According to B3LYP, osmium digermanide [C2/m, No. 12] has a calculated Eg of 0.72 eV.

According to revPBE, lead tetraborate [Pmn21, No. 31] has a calculated Eg of 4.27 eV.

At the vdW-DF2 level, α-calcium silicon nitride shows a calculated Eg of 3.37 eV. Experimentally, CaSiN2 (Pbca) has an optical gap of 4.16 eV (orthorhombic, approximate value, diffuse reflection spectrum).

At the HSE level, triclinic copper(II) tungstate (at the r2SCAN geometry) shows a calculated Eg of 3.53 eV. Experiment gives it a band gap of 2.3 eV.

At the HSE level, lanthanum copper oxytelluride [P4/nmm, No. 129] shows a calculated Eg of 2.29 eV. Measurements on LaCuOTe (P4/nmm) find a band gap of 2.31 eV (293 K, optical absorption edge).

According to HSEsol, lutetium(III) oxide [Ia-3, No. 206] has a calculated Eg of 5.28 eV. In experiments on it, the band gap is 5.5 eV (optical edge).

According to r2SCAN+rVV10, bowieite (rhodium sesquisulfide) has a calculated Eg of 0.47 eV. Experiment gives it a band gap of 0.8 eV (orthorhombic, thermal gap).

At the r2SCANh level, PbVO3Cl [Pnma, No. 62] shows a calculated Eg of 3.16 eV. When it is measured, the band gap is 2.25 eV (powder, diffuse reflectance).

According to B3LYP, KGaSnSe4 [I222, No. 23] has a calculated Eg of 3.10 eV. When KGaSnSe4 (γ, cubic, Pa-3) is measured, the band gap is 2.1 eV.

At the PBE+D3 level, NdN [Fm-3m] (remark: 4f levels left out) shows a calculated Eg of 0.00 eV.

According to r²SCAN, c-Zr3N4 [I-43d] has a calculated Eg of 1.00 eV. In the lab, Zr3N4 (I-43d) shows a band gap of 1.6 eV (cubic (c-Zr3N4)).

According to AM05, bixbyite indium sesquioxide [Ia-3, No. 206] has a calculated Eg of 1.13 eV. In the lab, it shows a band gap of 2.9 eV (bixbyite, direct).

According to HSE, defect chalcopyrite mercury selenogallate has a calculated Eg of 1.83 eV. When it is measured, the band gap is 1.95 eV (single crystal, photoelectric measurements).

According to B3LYP, Ca2AlTaO6 [P21/c, No. 14] has a calculated Eg of 6.15 eV.

According to r2SCANh, Cs3Cu2I5 [Pnma, No. 62] has a calculated Eg of 3.66 eV. Measurements on it find an optical gap of 4.1 eV (300 K, lowest peak of the photoluminescence excitation spectrum).

At the r²SCAN level, monoclinic WO3 [P21/c] shows a calculated Eg of 1.97 eV. As measured, it has a band gap of 2.6 eV (n-type).

According to HSE06+D3, NaYbP2S6 [P-1] has a calculated Eg of 1.70 eV.

According to r2SCANh, xenotime YPO4 [I41/amd] has a calculated Eg of 7.58 eV. Measurements on it find an optical gap of 8.55 eV (powder, 7 K, exciton peak in VUV luminescence excitation spectrum).

According to HSE, disodium metasilicate [Cmc21, No. 36] has a calculated Eg of 5.67 eV.

According to HLE17, Cs2Ag2TiS4 [P42/mcm, No. 132] (geometry: r2SCAN-rVV10) has a calculated Eg of 1.94 eV. When Cs2Ag2TiS4 (P42/mcm) is measured, the band gap is 2.44 eV (optical absorption).

According to r2SCANh, bismuth copper selenium oxide [P4/nmm, No. 129] has a calculated Eg of 1.12 eV. In experiments on it, the band gap is 0.82 eV (ZrSiCuAs type).

At the LC-ωPBE level, BaV2O5(SeO3) [Pnma, No. 62] (at the r2SCAN geometry) shows a calculated Eg of 8.67 eV. Measurements on it find a band gap of 2.13 eV (powder, UV-vis diffuse reflectance).

At the r2SCAN+D3 level, Cs2HfF6 [P-3m1] shows a calculated Eg of 8.30 eV.

According to revTPSS, β-gallium monosulfide [P63/mmc, No. 194] (remark: it relaxed far from the starting structure) has a calculated Eg of 2.45 eV. Measurements on GaS (P63/mmc) find a band gap of 2.5 eV.

According to PBE+D3, palladium(II) iodate [Pbca, No. 61] has a calculated Eg of 1.02 eV.

At the r2SCANh level, full-Heusler Ru2TiGe shows a calculated Eg of 0.61 eV.

At the r²SCAN level, natalyite (NaVSi2O6) shows a calculated Eg of 1.10 eV.

According to HSEsol, anglesite (PbSO4) [Pnma] has a calculated Eg of 5.54 eV.

At the HISS level, fluorite uranium(IV) oxide (at the r2SCAN+U geometry) shows a calculated Eg of 3.92 eV. When it is measured, the band gap is 2.1 eV.

At the HSEsol level, trimagnesium diantimonide [P-3m1, No. 164] shows a calculated Eg of 0.60 eV. As measured, Mg3Sb2 (P-3m1) has a band gap of 0.82 eV (α, 298 K).

According to G₀W₀@r2SCAN, hexagonal trisodium antimonide [P63/mmc, No. 194] (geometry: r2SCAN-rVV10) has a calculated Eg of 1.56 eV. As measured, it has a band gap of 1.1 eV (α).

According to HSE, LiCu3TiS4 [P-43m, No. 215] has a calculated Eg of 2.60 eV. In experiments on it, the band gap is 2.23 eV (powder, diffuse reflectance).